Simulation summary

formula & space group & case & experiment & functional & remark & calculated bandgap [eV] \\
\hline
F3 Sb1 & Ama2 & at 2 GPa & F3 Sb1 (Ama2) at ambient pressure: optical gap 4.3 eV (UV-vis-NIR absorption edge) & DD-RSH-CAM & doubtful: the step to a band edge, which was taken from another method's bands, may not hold here & 7.35 \\